Calculated properties

At the PBEsol level, Pb3ZrTi2O9 (space group Pmm2) (+1% biaxial strain in the (001) plane) shows a cell parameter a of 3.997 Å, a unit-cell edge length b of 11.89 Å, a lattice parameter c of 4.216 Å, a mass density of 7.896 g/cm3, a nearest-neighbor distance averaged over all atoms of 2.022 Å and a shortest Ti–X distance (X in the first shell) of 1.758 Å.

According to LDA, Ge₂Sc₂Se₅ (space group P3̄m1, No. 164) has a direction-averaged hole mass mh (harmonic mean) of 0.757 m0.

According to PBEsol, CdZnSSe (space group P3m1) (+1% biaxial strain in the (0001) plane) has a calculated E_gap of 1.0 eV. In experiments on Cd0.5Zn0.5S0.5Se0.5 (wurtzite, P63mc), the band gap is 2.45 eV (film, 300 K, optical transmission).

According to PBEsol, BaSiO₃ (barium metasilicate) (space group Amm2, No. 38) (-2% biaxial strain in the (001) plane) (remark: doubtful) has an E_strain of 9.068 meV per atom.